First-principles data

We ran r2SCAN on SnSi₂ (space group Imm2, orthorhombic) (shear strain of +3.38% between the [010] and [001] directions) and found that its calculated minimum direct energy gap is 0.850 eV.
We ran BLYP on NiAs-type titanium monosulfide (remark: doubtful: it includes the strain energy of another functional's geometry) and found that its ΔE (vs. R3̄m phase) is -52.44 meV atom⁻¹.
When PbGe₃Se₄ (space group Pm, monoclinic) is calculated with rev-vdW-DF2, the formation energy from the elements is -0.30 eV per atom.
When Sr₂Ti₂P₂OF₂ (space group I4/mmm, tetragonal) is calculated with LAK (remark: doubtful: it includes the strain energy of another functional's geometry), the formation energy from the elements is -2.65 eV per atom.
We ran r2SCAN on a sheet of VS2 (remark: doubtful: a missing or small moment may come from starting with too little spin, or none) and found that its work function Φ is 5.60 eV.
We ran MACE-MPA-0 (machine-learned potential) on Fe2Co4InSi (space group R-3m) and found that its VRH shear modulus G is 80.24 GPa, its Young's modulus (Voigt–Reuss–Hill average) is 211.2 GPa, its C11 is 343.1 GPa, its C12 is 137.0 GPa, its C13 is 122.6 GPa and its C33 is 281.1 GPa.
When ordered InP₀.₃₇₅As₀.₆₂₅ (space group Pm, monoclinic) (Pm ordering, 46% unlike pairs) is calculated with GFN1-xTB (tight binding), the VRH shear modulus G is 17.58 GPa, the Young's modulus (Voigt–Reuss–Hill average) is 47.91 GPa, the total energy with respect to the Amm2 configuration with 42% unlike-atom pairs is -1.290 meV atom⁻¹, the Voigt-Reuss-Hill Poisson ratio ν_VRH is 0.362, the Vickers hardness HV from an empirical formula is 2.655 GPa and the longitudinal wave velocity of the polycrystalline aggregate is 3.942 km s⁻¹.
We ran PBEsol on ordered HfGe₀.₅Si₀.₅O₄ (space group I4̄m2, tetragonal) (using the Hf₂SnSiO₈ cell parameters) and found that its calculated VBM–CBM gap is 4.16 eV.
When Sr₄FeV₂O₁₀ (space group I4/mmm, tetragonal) is calculated with PBE+U, the total magnetic moment per atom is 0.35 μB/atom.
When famatinite Ga₀.₇₅Al₀.₂₅As (under uniaxial strain of +3% in the [100] direction, other dimensions fixed) is calculated with SCAN, the direction-averaged hole mass mh (harmonic mean) is 0.115 m_0.
When W₂Si (space group I4/mcm, tetragonal) is calculated with PET-OMat-S (machine-learned potential), the average volume per atom is 14.7 Å3/atom.
When ordered Cd₀.₂₅Hg₀.₇₅Se (space group P4̄3m, cubic) (biaxial ε∥ = -1%, (001) plane) is calculated with r2SCAN, the E(ε) − E(0) is 0.653 meV atom⁻¹ and the mean in-plane stress (negative in compression) is -0.361 GPa.
We ran PBE on rutile niobium dioxide and found that its average volume per atom is 12.0 Å3/atom. When NbO2 (I41/a) is measured, the volume is 11.69 Å³/atom (diffraction).
When ordered Na₀.₇₅Li₀.₂₅I (space group P4̄3m, cubic) is calculated with PBE (remark: without LO-TO splitting), the highest Γ-point phonon frequency is 252 cm^-1.
We ran PBE+D3(BJ) on AlBr3 (space group C2/m) and found that its average volume per atom is 27.1 Å3/atom. When AlBr3 (P21/c) is measured, the volume is 34.16 Å³/atom (293 K, diffraction).
When PbSbAsO6 (space group P312) (-2.4% biaxial strain in the (0001) plane) is calculated with PET-OMAD-S (machine-learned potential), the average volume per atom is 13.5 Å3/atom.
When RbAgCuBr₄ (space group P4₂/mmc, tetragonal) is calculated with PBE, the DOS near EF (about ±0.4 eV) is 0.218 states/eV per atom.
We ran rev-vdW-DF2 on h-boron nitride (uniaxial [0001] strain of +0.75%) and found that its electron effective mass is 0.53 m_0.
When WMoCo₃Ru₃ (space group P6̄m2, hexagonal) (at a pressure of 10 GPa) is calculated with PBE, the average volume per atom is 12.6 Å3/atom.
When Tl₂Na₃Ag₃Se₄ (space group Cm, monoclinic) is calculated with HSE06@PBE, the calculated minimum direct energy gap is 1.657 eV.
We ran PBEsol on WGa₄ (space group Immm, orthorhombic) and found that its DOS near EF (about ±0.2 eV) is 0.376 states/eV per atom.
When GaB₃N₃P (space group Pmm2, orthorhombic) is calculated with HSE06@PBE, the calculated minimum direct energy gap is 2.625 eV.
When a nanosheet of PbSe (lead selenide) is calculated with PET-OMAD-S (machine-learned potential) (remark: without LO-TO splitting), the highest Γ-point phonon frequency is 186 cm^-1.
When CaHfS₃ (calcium hafnium sulfide) (space group P3m1, trigonal) (using the SrHfS₃ cell parameters) is calculated with PBEsol (remark: without LO-TO splitting), the highest Γ-point phonon frequency is 346 cm^-1.